compound; symmetry; case; functional; result; measured
wurtzite gallium antimonide; P6_3mc; (11-20) surface, 8.6 Å thick film; HSE06; ionization energy 5.1 eV; GaSb (F-43m): ionisation energy 4.76 eV
monoclinic HgIn2Se4 (mercury indium selenide); C2; -; PET-OMat-S (machine-learned potential); volume per atom 31 Å^3/atom; HgIn2Se4 (I-4): volume 28.00 Å³/atom (diffraction)
orthorhombic Ti5Nb3Si8; Cmmm; neutral niobium vacancy (next to 2 Nb, 8 Si and 2 Ti), 32-atom host supercell; PBE; electronic density of states near the Fermi level (within about 0.4 eV) 0.672 states/eV per atom; -
monoclinic Pt3ZrSi4; Pm; -; r2SCAN; "lattice constant a 5.703 Å; b lattice parameter 3.646 Å; cell parameter along the c axis 6.246 Å"; -